## Ta3Si5 in Pmmm
r2SCAN results
enthalpy of formation: -0.21 eV per atom

## hexagonal PrH₃O₃
r2SCAN results
magnetization M: 0.29 μB/atom

## NbMnCoAl in F4̄3m
SevenNet-0 (machine-learned potential) results
remark: without LO-TO splitting
highest-frequency Γ mode without LO–TO splitting: 281 1/cm

## ZrO2 in P42/nmc, +1% uniaxial strain along [100]
PBEsol results
V/N: 11.1 A^3/atom
experiment: unstrained ZrO2 (P42/nmc): volume = 11.13 Å³/atom (diffraction)

## Mg₂CoAlO₅ in Ima2
PBE+U results
enthalpy of formation: -2.57 eV per atom

## Sr₂PbSnO₆ in C2/m
PBE results
V/N: 14.6 A^3/atom

## Pb2SnTiO6 in Pmm2, +1.6% biaxial strain in the (001) plane
GLLB-SC results
theoretical bandgap energy: 3.31 eV

## AlBP2 in Cm
PET-OMat-S (machine-learned potential) results
V/N: 17.6 A^3/atom